DFT results

crystal & space group & system & experimental value & method & remark & result \\
\hline
Hf4TaN4 & I4/m & (001) surface, 9.1 Å film & - & DFT (PBEsol) & - & density of states within about 0.2 eV of the Fermi level 0.325 states/eV per atom \\
Cu2O & Cmcm & (110) surface, 13.1 Å film & - & r2SCAN+rVV10 & - & surface energy 0.7 J/m2 \\
CuAu$_{14}$Ge & Amm2 & neutral gold vacancy (VAu) (site 3 of 7), 32-atom cell, chemical potentials of the pure elements & - & DFT (PBEsol) & - & formation energy 0.6 eV \\
Pt3Cu4 & R3m & (11-20) surface, 5.3 Å film & - & r2SCAN meta-GGA & - & surface energy 2.0 J/m2 \\
SrH$_{4}$N$_{2}$ & I4$_{1}$/amd & - & volume 11.58 Å³/atom (diffraction) & DFT (PBEsol) & - & volume 11 Å³/atom \\
CuGeAsS & R3m & (11-20) surface, 9.6 Å film & - & DFT (PBEsol) & - & electron affinity 4.8 eV \\
AlAgGeO$_{4}$ & I$\bar{4}$ & lead at the aluminum position (PbAl), on 1 of 5 sublattice sites & - & TASK & - & net spin moment of the cell 0.989 μB; largest spin moment on one atom 0.186 μB \\
VNa$_{2}$KO$_{4}$ & - & slab model of the (100) surface, ~14 Å thick, indexed on the ordered crystal's axes, outermost O replaced by S & - & HSE06 hybrid DFT & - & ionization potential 7.0 eV \\
Ru5Ir4 & I4/mmm & - & - & PET-MAD-S 1.6 (machine-learned potential) & - & shear modulus (Hill average) 168.3 GPa; Young's modulus (Hill average) 416.7 GPa; elastic constant C11 506.7 GPa; elastic constant C12 104.8 GPa; elastic constant C13 182.5 GPa; elastic constant C33 431.0 GPa \\
AlHf$_{2}$N MAX phase & - & (11$\bar{2}$0) surface plane, 7.9 Å thick film & - & HSE06 hybrid DFT & - & work function 3.2 eV \\
Rh$_{6}$MnCr$_{5}$ & Cmmm & - & - & DFT (PBEsol) & not the ground state; doubtful; without LO-TO splitting & highest zone-center phonon 303 cm-1 \\
Pd12Au3Sb & P4/mmm & Pt substituting for Au (site 1 of 2), 1 in 6 & - & r2SCAN meta-GGA & - & substitution energy 0.3 eV \\
Pt$_{3}$Ru$_{2}$ & R$\bar{3}$m & (10$\bar{1}$1) surface plane, 9.4 Å thick film & - & optB88-vdW & doubtful: it includes the strain energy of another functional's geometry & surface energy 2.5 J/m2 \\
RhPd4Ni4 & - & (100) film, about 8 Å thick (on the ordered crystal's own axes), with Pt for the outermost Ni & - & DFT (PBEsol) & - & work function 5.3 eV \\
SnGe$_{6}$Se$_{3}$Te$_{4}$ & Cm & neutral tellurium vacancy (VTe) (site 1 of 4), 42-atom cell, chemical potentials of the pure elements & - & r2SCAN+rVV10 & - & formation energy 2.5 eV \\
Au7Cu2 & P-62m & Li substituting for Au (12-fold site), 1 in 21 & - & MACE-MPA-0 (machine-learned potential) & - & substitution energy -1.2 eV \\